DFT results

crystal  symmetry  system  theory  remark  result  experimental value
tetragonal intermetallic CaMgY2  P4mm  neutral Y monovacancy (V_Y) (next to 4 Mg and 8 Y), pure-element reservoirs, 32-atom supercell  HSE  doubtful: it includes the strain energy of another functional's geometry  E_f 1.9 eV  -
tetragonal yttrium ruthenium palladium silicide (YRuPdSi2)  I-4m2  neutral H at an interstitial site (H_i), pure-element reservoirs, 25-atom supercell  r²SCAN  -  E_f 0.3 eV  -
tetragonal magnesium yttrium palladium phosphide (MgYPd5P2)  P4/mmm  -  LDA  -  density of states within about 0.4 eV of the Fermi energy 0.281 states/eV per atom  -
orthorhombic lead iron tantalum oxide (Pb2FeTaO6)  Amm2  -  r²SCAN  not the ground state  maximum atom-resolved spin moment 4.003 Bohr magnetons  Pb2FeTaO6 (alloy, R3m): ordered moment = 3.08 μB (for Fe, 10 K, neutron powder diffraction)